First-principles data

| Compound | Symmetry | Case | Functional | Remark | Result | experimental value |
|---|---|---|---|---|---|---|
| cubic boron monoarsenide | F-43m | under 3 GPa | DFT (LDA) | - | harmonic mean of the directional hole effective masses 0.240 m_e | - |
| hexagonal SrAlGe | P-6m2 | - | PET-OMat-S (machine-learned potential) | - | average volume per atom 25.8 Å³ per atom | - |
| InBPSb | R3m | +1.5% biaxial strain in the (0001) plane | DFT-PBEsol | - | theoretical minimum direct band gap 0.514 eV | - |
| rhombohedral InAlN2 | R3m | - | DFT-PBEsol | - | harmonic mean of the directional hole effective masses 0.332 m_e; modulus of rigidity (Hill average) 74.90 GPa; E_Hill 194.6 GPa; single-crystal elastic constant C11 277.0 GPa; single-crystal elastic constant C12 102.9 GPa | - |
| pyrite-type osmium ditelluride | - | - | DFT-PBEsol | - | bulk modulus 149 GPa | - |
| rhombohedral NaTaN2 | R-3m | (11-20) biaxial strain, ε = -2.4% | DFT-r2SCAN | - | lattice parameter c 16.48 Å; ρ 8.436 g/cm^3; average nearest-neighbor distance 2.161 Å; distance from nitrogen to the closest atom in its first coordination shell 2.077 Å; longest N–neighbour distance in the first coordination sphere 2.105 Å; lattice strain Δd/d_0 of the (11-20) planes 0.764 % | unstrained NaTaN2 (R-3m): a = 3.139, c = 16.925 Å |
| TiMo2 | I4/mmm | - | DFT-PBEsol | - | ρ × λ (directional average) 7.449 10⁻¹⁶ Ω m²; ab-plane ρ × λ 5.999 10⁻¹⁶ Ω m²; ρλ along the c-axis 14.42 10⁻¹⁶ Ω m²; Voigt-Reuss-Hill Poisson ratio ν_VRH 0.305; isotropic aggregate V_P 6.228 km/s; polycrystalline transverse sound velocity 3.299 km/s | - |
| alpha′-Ag3In | Pm-3m | at 5 GPa | DFT (LDA) | - | average Fermi velocity 12.83 10⁵ m/s | - |
| body-centered cubic elemental rubidium | - | (001) biaxial strain, ε = +0.8% | SevenNet-0 (machine-learned potential) | doubtful: the cell may not be fully relaxed | average volume per atom 103.6 Å³ per atom | unstrained Rb (Im-3m): volume = 88.37 Å³/atom (77 K, diffraction) |
| tetragonal ZrWN | P4/nmm | - | DFT-PBEsol | - | average volume per atom 14.2 Å³ per atom | - |
| c-boron nitride | - | (110) plane strained biaxially by -3%, remaining dimensions unchanged | GFN1-xTB (tight binding) | - | harmonic mean of the directional hole effective masses 0.748 m_e; strain-induced change in total energy 36.92 meV/atom; average in-plane stress (tensile positive) -35.70 GPa | - |
| trigonal Hf2TiC3 | P-3m1 | - | DFT-PBE | - | electronic density of states near the Fermi level (within about 0.2 eV) 0.139 states/eV per atom | - |
| rocksalt lead monotelluride | - | (001) biaxial strain, ε = +1.5% | DFT-PBE | - | average volume per atom 36.2 Å³ per atom | unstrained PbTe (Fm-3m): volume = 33.36 Å³/atom (120 K, diffraction) |
| delta-Al3Ni2 | P-3m1 | - | DFT-r2SCAN | - | electronic density of states near the Fermi level (within about 0.2 eV) 0.234 states/eV per atom | - |
| Al | Fm-3m | +1% uniaxial strain along [001] | DFT-r2SCAN | - | room-temperature resistivity 2.2 uOhm cm | unstrained Al (Fm-3m): resistivity = 2.8 μΩ cm (293 K) |
| tetragonal HfSnTiN3 | I4mm | - | DFT-PBEsol | - | electronic density of states near the Fermi level (within about 0.2 eV) 0.361 states/eV per atom; isotropically averaged Drude plasma energy 6.125 eV; Drude ħω_p (ab-plane component) 7.332 eV; c-axis Drude plasma frequency 2.239 eV; ρ × λ (directional average) 9.470 10⁻¹⁶ Ω m²; ab-plane ρ × λ 6.619 10⁻¹⁶ Ω m² | - |
| La3Cd2Hg | P-3m1 | - | DFT-r2SCAN | - | formation energy from the elements -0.45 eV per atom | - |
| cubic CsRb3Br4 | Pm-3m | - | DFT-PBE | - | average volume per atom 45.3 Å³ per atom | - |
| B3 zinc monoxide | - | uniaxially strained by -1.2% along [110] | DFT-PBEsol | - | harmonic mean of the directional hole effective masses 0.342 m_e; modulus of rigidity (Hill average) 38.40 GPa; E_Hill 106.1 GPa; strain-induced change in total energy 0.749 meV/atom; applied uniaxial stress (σ > 0 for tension) -1.273 GPa | unstrained ZnO (P63mc): hole mass = 0.59 m_e (overall value), Young's modulus = 123 GPa (298 K, isotropic average from single-crystal elastic constants); unstrained ZnO (zincite, P63mc): shear modulus = 46.3 GPa (298 K, isotropic average, constant electric field) |
| K4HgP2 | R-3m | - | DFT-PBEsol | - | bulk modulus 18 GPa | - |
| tetragonal platinous sulfide | - | uniaxially strained by +1% along [001] | GFN1-xTB (tight binding) | doubtful: it relaxed to a cell whose proportions differ from the given one's by over 8% | average volume per atom 18.6 Å³ per atom | unstrained PtS (P42/mmc): volume = 18.36 Å³/atom (diffraction) |
| cubic Li2O (dilithium oxide) | Fm-3m | (001) biaxial strain, ε = +2% | PET-OMAD-S (machine-learned potential) | - | average volume per atom 8.3 Å³ per atom | unstrained Li2O (Fm-3m): volume = 8.19 Å³/atom (diffraction) |
| MoSi2-type HfPd2 | - | - | PET-OMAD-S (machine-learned potential) | - | single-crystal elastic constant C44 61.86 GPa; Voigt-Reuss-Hill Poisson ratio ν_VRH 0.364 | - |
| tetragonal MgZnO2 | P-4m2 | (100) biaxial strain, ε = +0.8% | PET-OMat-S+D3(BJ) (machine-learned potential) | - | average volume per atom 12.1 Å³ per atom | - |